* rhombohedral MnFe2Ni2 in No. 166: PET-OMat-S (machine-learned potential) average volume per atom 11.4 A^3/atom
* orthorhombic Zr3Ni4SiGe3 in No. 44: r2SCAN average volume per atom 14.8 A^3/atom
* tetragonal TiCu8 in No. 139: PET-OMat-S (machine-learned potential) average volume per atom 12.4 A^3/atom
* triclinic Cu4Si2Te3Se3 in No. 1: HSE06 average volume per atom 23.5 A^3/atom
* Ti8SnGeN4O2 in Imm2: HSEsol average volume per atom 11.2 A^3/atom
* KSrRhH6 in F-43m: HSE06 average volume per atom 12.9 A^3/atom
* trigonal Sr2Ag2PBi in No. 156: PBEsol average volume per atom 25.8 A^3/atom
* Gd2S3-type yttrium(III) oxide in No. 62: r2SCAN average volume per atom 12.8 A^3/atom; vs observed: Y2O3 (Ia-3): volume = 14.87 Å³/atom (diffraction)
* cubic Ni2GeS4 in No. 227: LDA average volume per atom 15.9 A^3/atom
* monoclinic Zr2TiTe6 in No. 12: r²SCAN+D3(BJ) average volume per atom 29.6 A^3/atom
* monoclinic CoTi2S4 in No. 12: r2SCAN average volume per atom 15.5 A^3/atom
* rhombohedral Al7P4Sb3 in No. 146: PET-MAD-S 1.6 (machine-learned potential) average volume per atom 24.0 A^3/atom
* monoclinic lithium metaplumbate (Li2PbO3) in No. 15: HSE06 average volume per atom 10.6 A^3/atom
* Ti2V4MoWSi4 in Cm: PBEsol average volume per atom 13.7 A^3/atom
* monoclinic Ag10Te4SeS in No. 5: PET-OMAD-S (machine-learned potential) average volume per atom 24.5 A^3/atom
* orthorhombic W2Ru2Cu3Ni in No. 69: GAM average volume per atom 13.3 A^3/atom